DFT results

[rev-vdW-DF2] WMoSeTe3 (P3m1, #156) (remark: without LO-TO splitting): highest zone-center phonon frequency = 308 cm-1
[PBEsol] CdHgZnS3 (P3m1), -2.4% biaxial strain in the (0001) plane (remark: without LO-TO splitting): highest zone-center phonon frequency = 334 cm-1
[WC] RuFeS4 (P2/m, #10) (remark: without LO-TO splitting): highest zone-center phonon frequency = 489 cm-1
[PBE] molybdenum(IV) selenide (MoSe2), isolated sheet, ε_biax = +1.5% in plane (remark: without LO-TO splitting): highest zone-center phonon frequency = 339 cm-1
[PBEsol] zinc monoselenide (ZnSe), (001) plane strained biaxially by +1.2% (remark: without LO-TO splitting): highest zone-center phonon frequency = 206 cm-1; vs experiment: unstrained ZnSe (zinc blende, F-43m): highest zone-centre phonon 205 cm⁻¹ (powder, 300 K, Raman scattering)
[MACE-MPA-0 (machine-learned potential)] V6PtPd (Pm-3) (remark: without LO-TO splitting): highest zone-center phonon frequency = 203 cm-1
[LDA] Zn6S2Se3Te (P3m1, #156) (remark: without LO-TO splitting): highest zone-center phonon frequency = 333 cm-1
[PET-OMat-S (machine-learned potential)] zinc-blende indium mononitride (remark: without LO-TO splitting): highest zone-center phonon frequency = 434 cm-1; vs experiment: InN (F-43m): highest zone-centre phonon 457 cm⁻¹ (film, Raman scattering)
[WC] Li3Cu (Pm-3m, #221) (remark: without LO-TO splitting): highest zone-center phonon frequency = 457 cm-1
[LDA] KLaO2 (R-3m, #166) (remark: without LO-TO splitting): highest zone-center phonon frequency = 422 cm-1
[PBE] Li3Pb (Fm-3m) (remark: without LO-TO splitting): highest zone-center phonon frequency = 330 cm-1
[PBEsol] Al2PAs (P3m1, #156), (0001) plane strained biaxially by +1.5% (remark: without LO-TO splitting): highest zone-center phonon frequency = 451 cm-1
[PET-OMat-S (machine-learned potential)] Co2PtNiAs2 (P-62m) (remark: without LO-TO splitting): highest zone-center phonon frequency = 291 cm-1
[PET-OMat-S (machine-learned potential)] AgGaSTe (Aem2, #39) (remark: without LO-TO splitting): highest zone-center phonon frequency = 316 cm-1
[PBEsol] double perovskite barium yttrium niobate (remark: without LO-TO splitting): highest zone-center phonon frequency = 805 cm-1; vs experiment: highest zone-centre phonon 806 cm⁻¹ (powder, Raman)
[PET-OMAD-S (machine-learned potential)] Mg4AlSb (R-3m, #166) (remark: without LO-TO splitting): highest zone-center phonon frequency = 313 cm-1
[PET-MAD-S 1.6 (machine-learned potential)] HfO2 (P42/nmc), -3.6% biaxial strain in the (100) plane (remark: without LO-TO splitting): highest zone-center phonon frequency = 717 cm-1; vs experiment: unstrained HfO2 (P21/c): highest zone-centre phonon 773 cm⁻¹ (Raman scattering)
[rigid-ion Morse (force field)] tetragonal perovskite barium titanium oxide (remark: doubtful; without LO-TO splitting): highest zone-center phonon frequency = 644 cm-1; vs experiment: highest zone-centre phonon 515 cm⁻¹ (single crystal, Raman)
[r2SCAN] rock-salt strontium monosulfide, uniaxial strain ∥ [001]: +2% (remark: without LO-TO splitting): highest zone-center phonon frequency = 190 cm-1; vs experiment: unstrained SrS (Fm-3m): zone-centre TO phonon 185 cm⁻¹
[r2SCAN] aluminium nitride (AlN) (F-43m, #216) (remark: without LO-TO splitting): highest zone-center phonon frequency = 664 cm-1; vs experiment: AlN (F-43m): highest zone-centre phonon 646 cm⁻¹ (film, infrared spectroscopic ellipsometry)
[MACE-MPA-0 (machine-learned potential)] lead zirconate titanate 50/50 (Pb2ZrTiO6) (Amm2, #38) (remark: doubtful: it relaxed to a cell whose proportions differ from the given one's by over 8%; without LO-TO splitting): highest zone-center phonon frequency = 786 cm-1
[MACE-MPA-0 (machine-learned potential)] tungstic oxide (WO3) (Cmcm, #63), uniaxial strain ∥ [100]: -3% (remark: without LO-TO splitting): highest zone-center phonon frequency = 862 cm-1
[PET-OMat-S (machine-learned potential)] Hf2GeSi3 (C2) (remark: without LO-TO splitting): highest zone-center phonon frequency = 335 cm-1
[GFN1-xTB (tight binding)] SnSi5Ge6 (C2, #5), (010) plane strained biaxially by +2% (remark: without LO-TO splitting): highest zone-center phonon frequency = 330 cm-1
[PBEsol] Cu3Au-type Pt3Zn (remark: without LO-TO splitting): highest zone-center phonon frequency = 199 cm-1
[Stillinger-Weber (force field)] Cd3HgSTe3 (P3m1) (remark: without LO-TO splitting): highest zone-center phonon frequency = 334 cm-1
[PET-OMat-S (machine-learned potential)] MgHgCu3S5 (R3m, #160) (remark: without LO-TO splitting): highest zone-center phonon frequency = 365 cm-1
[r2SCAN] copper diiodide (CuI2), isolated sheet (remark: without LO-TO splitting): highest zone-center phonon frequency = 190 cm-1
[PBEsol] B3AlP2As2 (Cm, #8) (remark: without LO-TO splitting): highest zone-center phonon frequency = 726 cm-1
[PBEsol] InGa2As3 (I-4m2, #119), (001) plane strained biaxially by +1.6% (remark: without LO-TO splitting): highest zone-center phonon frequency = 244 cm-1
[PBEsol] MoPt (P-6m2, #187), (0001) plane strained biaxially by -1% (remark: without LO-TO splitting): highest zone-center phonon frequency = 217 cm-1
[SevenNet-l3i5+D3(BJ) (machine-learned potential)] InAlO3 (R32, #155) (remark: without LO-TO splitting): highest zone-center phonon frequency = 688 cm-1